Q: What does r2SCAN give for monoclinic Sr₄Te₂BrCl₃ [Cm, No. 8]?
A: The V/N is 33.1 Å³/atom.

In the lab, SrSiO3 (C2/c) at ambient pressure shows a volume of 14.87 Å³/atom (293 K, diffraction).
Q: What does SG4 give for cubic perovskite SrSiO₃ (under an applied pressure of 5 GPa)?
A: The V/N is 9.6 Å³/atom.

Task: estimate the PBEsol result for YLaAl2Si2 [P-3m1].
Answer: V/N 20.9 Å³/atom

Q: What does r²SCAN+SOC give for rhombohedral Ta₂GaC [R3m, No. 160]?
A: The V/N is 14.1 Å³/atom.

Q: What does vdW-DF-cx give for Cs2NbOF5 [I4mm]?
A: The V/N is 21.0 Å³/atom.

Task: estimate the GFN1-xTB (tight binding) result for Ga2Al3P3As2 [R3m] (+0.5% biaxial strain in the (0001) plane).
Answer: V/N 22.2 Å³/atom

Q: What does r²SCAN+SOC give for Pd2CuSn4 [R-3m] (at 2 GPa)?
A: The V/N is 20.3 Å³/atom.

Task: estimate the TM result for tetragonal BeS [P4₂/mnm, No. 136].
Answer: V/N 14.8 Å³/atom

Task: estimate the LAK result for tetragonal CuTa₂Sb₃ [P4̄m2, No. 115].
Answer: V/N 20.4 Å³/atom

Task: estimate the SG4 result for NbCo4Al [F-43m] (+0.75% uniaxial strain along [001]).
Answer: V/N 11.8 Å³/atom

Q: What does SCAN give for hexagonal Os₂B₃ [P6₃/mmc, No. 194]?
A: The V/N is 9.5 Å³/atom.

Experimentally, unstrained In2O3 (R-3c) has a volume of 12.61 Å³/atom (diffraction).
Q: What does PET-OMAD-S+D3(BJ) (machine-learned potential) give for corundum-type In₂O₃ [R3̄c, No. 167] (+0.75% (112̄0) biaxial strain)?
A: The V/N is 12.7 Å³/atom.